Calculated properties

compound; space group; case; theory; remark; result; measured
Ba3Cd2As4; C2/m, #12; ε_biax = +1% in the (100) plane; PBE; -; cell volume per atom 31.0 Å3/atom; unstrained Ba3Cd2As4 (C2/m): volume 29.56 Å³/atom (296 K, diffraction)
Al2SeS; P-6m2, #187; +2.25% biaxial strain in (0001), no Poisson relaxation; PBE+D3(BJ); -; "mean nearest-neighbor separation 2.407 Å; minimum first-shell coordination distance d_min of Se 2.450 Å; longest Se bond length in the first coordination shell 2.450 Å"; -
Pb2HfTaO6; P4/mmm, #123; -; revPBE; -; heat of formation -2.21 eV atom⁻¹; -
RhCu; Cmmm, #65; P = 12 GPa; r2SCAN; -; "unit cell dimension a 2.654 Å; b 4.384 Å; c-axis length 4.262 Å; volumetric mass density 11.15 g/cc; mean nearest-neighbor separation 2.510 Å; closest interatomic contact involving rhodium 2.510 Å"; -
C3Si5; P3m1, #156; -; PBE; -; mean density of states in a window of roughly ±0.2 eV centred on EF 0.196 states/eV per atom; -
Hf3Si3N8; R3; -; PET-MAD-S 1.6 (machine-learned potential); -; heat of formation -1.35 eV atom⁻¹; -
Sc3SnC; Pm-3m, #221; keeping the Sc3AlC lattice; PBEsol; -; "mean nearest-neighbor separation 2.421 Å; average nearest-neighbor distance at the 12-coordinate Sn site 3.162 Å"; -
NaAuRe2O8; I-4, #82; -; revPBE; doubtful: it includes the strain energy of another functional's geometry; heat of formation -1.23 eV atom⁻¹; -
Mn2Ir3Cu3; P-4m2; at 15 GPa; PBEsol; -; total magnetic moment per atom 0.77 Bohr magnetons per atom; -
cubic BaTiO3; -; [110] axis strained by -2.4%, remaining dimensions unchanged; r2SCAN; -; "energy relative to the unstrained structure 8.351 meV atom⁻¹; σ (uniaxial, tension positive) -8.997 GPa"; -
Ba3ZrTi2O9; Cmmm, #65; uniaxial [100] strain of +1.6%; PET-OMAD-S (machine-learned potential); -; "energy relative to the unstrained structure 2.658 meV atom⁻¹; σ (uniaxial, tension positive) 3.992 GPa"; -
Sc2InAlO6; R3, #146; -; PBE; doubtful; hole effective mass (harmonic mean over directions) 1.871 m_e; -